First-principles data

DFT-PBEsol predicts that intermetallic PdPb2 (No. 140) has a net magnetic moment μ of 0.00 μB/atom.
DFT-r2SCAN predicts that the calcium technetium oxide CaTcO3 (No. 221) has a heat of formation of -2.31 eV atom⁻¹.
DFT-PBE gives Rb4EuSi2Te6 (No. 146) a density of 4.15 g cm⁻³, an energy relative to competing phases of 4 meV/atom and an E_coh of 3.07 eV atom⁻¹.
DFT-PBE predicts that AlB3O6 (I41md) has a net magnetic moment μ of 0.00 μB/atom.
r²SCANh predicts that LiInSe2 (R-3m) has a calculated bandgap energy of 1.81 eV. Experiment gives LiInSe2 (Pna21) a band gap of 2.83 eV (300 K, UV-vis-NIR transmission).
DFT-r2SCAN predicts that the potassium barium rhenium oxide KBaRe2O6 (No. 225) has a cell volume per atom of 12.5 Å³ per atom.
r²SCAN+U fit to orders, Monte Carlo predicts that the potassium vanadium oxide KV4O8 (No. 12) (transition: Curie) has a Curie temperature TC by total-energy mapping of 117 K.
DFT-PBE gives the barium platinum germanide BaPtGe (No. 109) a net magnetic moment μ of 0.00 μB/atom.
PBE0 gives the cesium silver scandium fluoride Cs2AgScF6 (No. 225) a calculated bandgap energy of 6.48 eV.
r²SCAN+D4 predicts that Pt(IO3)2 (P-1) has a net magnetic moment μ of 0.00 μB/atom.
DFT-HSE06 predicts that Cs2NaAuF6 (I4/mmm) has a calculated minimum direct energy gap of 3.28 eV.
r²SCANh gives the lithium phosphide Li3P7 (No. 19) a cell volume per atom of 19.6 Å³ per atom.